DFT results

Task: estimate the HSE06 result for TaNb7 in I4/mmm.
Answer: theoretical bandgap energy 0.0 eV

Task: estimate the TASK result for ilmenite ZnSnO$_3$ (ε_[0001] = -2%, uniaxial).
Answer: theoretical bandgap energy 3.2 eV
In experiments on unstrained ZnSnO3 (R-3), the band gap is 3.7 eV (powder, optical absorption).

Q: What does HSE12 give for hexagonal ZrNbP$_2$ in P-6m2 (at 5 gigapascals)?
A: The theoretical bandgap energy is 0.0 eV.

Q: What does HSE06 give for monoclinic C$_6$H$_{12}$N$_2$Te$_4$Sn in C2/c?
A: The theoretical bandgap energy is 2.2 eV.

Q: What does optB86b-vdW give for orthorhombic SrLaCuS$_3$ in Cmcm (ε_[010] = +1.6%, uniaxial)?
A: The theoretical bandgap energy is 1.5 eV.
Experimentally, unstrained SrLaCuS3 (alloy, Pnma) has a band gap of 1.86 eV (diffuse reflectance).

Q: What does HISS give for rhombohedral Au$_2$WSe in R-3m?
A: The theoretical bandgap energy is 0.0 eV.

Q: What does r2SCAN+rVV10 give for PtWTe4 in R-3m?
A: The theoretical bandgap energy is 0.0 eV.

Task: estimate the N12-SX result for alpha-WCl$_6$.
Answer: theoretical bandgap energy 2.9 eV

Task: estimate the PBEsol result for Mn3Si in Pm-3n (at 6 GPa).
Answer: theoretical bandgap energy 0.0 eV
Measurements on Mn3Si (Fm-3m) at ambient pressure find a band gap of 0 eV (a metal, no gap).

Q: What does HSE06 give for cubic NaBa$_4$Ta$_3$O$_{12}$ in Im-3m?
A: The theoretical bandgap energy is 4.7 eV.

Q: What does HSE06 give for rhombohedral Ag$_2$HfWO$_6$ in R3?
A: The theoretical bandgap energy is 3.6 eV.

Task: estimate the HSE06 result for orthorhombic Sn$_3$Pb$_3$C$_4$Ge$_2$ in Pmm2.
Answer: theoretical bandgap energy 0.0 eV

Task: estimate the LDA result for trigonal VHf$_3$S$_4$Te$_4$ in P3m1 (shear strain of +1.2% between the [11-20] and [0001] directions).
Answer: theoretical bandgap energy 0.0 eV

Q: What does HSE06 give for orthorhombic BiSbSTe$_2$ in Imm2?
A: The theoretical bandgap energy is 0.0 eV.

Q: What does TPSSh give for trigonal Mg$_2$Hg$_6$S$_5$Se$_3$ in P3m1?
A: The theoretical bandgap energy is 0.3 eV.

Task: estimate the HSE06+D3(BJ) result for C2H4O2SSe in Pc.
Answer: theoretical bandgap energy 4.3 eV

Q: What does HSE06 give for Sc5MnPd4 in P4/mmm (no spin)?
A: The theoretical bandgap energy is 0.0 eV.

Task: estimate the PBEsol+DMFT result for rhombohedral Mg$_3$CrO$_6$ in R3.
Answer: theoretical bandgap energy 1.1 eV

Q: What does PBEsol give for tetragonal Ag$_4$CuAuV$_2$Te$_8$ in I-4m2?
A: The theoretical bandgap energy is 0.5 eV.

Task: estimate the HSE12 result for W2Ru5Al in Amm2.
Answer: theoretical bandgap energy 0.0 eV

Task: estimate the r²SCAN result for tetragonal V$_6$WFe in P4/mmm.
Answer: theoretical bandgap energy 0.0 eV

Q: What does r²SCAN give for K2AcBiS4 in P2/m?
A: The theoretical bandgap energy is 2.3 eV.

Task: estimate the HSE06 result for rhombohedral TiHfN$_2$ in R-3m (at 8 gigapascals).
Answer: theoretical bandgap energy 0.0 eV

Task: estimate the r²SCAN result for rhombohedral SrMg$_2$Sb$_2$O$_8$ in R-3.
Answer: theoretical bandgap energy 2.5 eV

Task: estimate the PBEsol result for orthorhombic TaSn$_2$ in Fddd.
Answer: theoretical bandgap energy 0.0 eV

Q: What does r2SCAN+D3(BJ) give for C6N4 in P21/c (at 4 GPa)?
A: The theoretical bandgap energy is 1.8 eV.

Q: What does HSE06 give for tetragonal Ba$_2$NiP$_2$ in I4/mmm (remark: doubtful)?
A: The theoretical bandgap energy is 0.9 eV.

Task: estimate the HSE06 result for orthorhombic Pd$_4$AuCuSn$_2$ in Pmmm ((001) biaxial strain, ε = -1.5%).
Answer: theoretical bandgap energy 0.0 eV

Q: What does HSE12 give for tetragonal YCuSi in P4/nmm (at 6 gigapascals)?
A: The theoretical bandgap energy is 0.0 eV.

Q: What does HISS give for Y5ScFe2O2 in Amm2 (on the lattice of Y5ScGa2O2)?
A: The theoretical bandgap energy is 0.0 eV.

Q: What does HSE12s give for rhombohedral KZrS$_2$ in R-3m?
A: The theoretical bandgap energy is 0.0 eV.

Q: What does r²SCAN give for NaB6C in Amm2 (+2% biaxial strain in the (001) plane)?
A: The theoretical bandgap energy is 1.6 eV.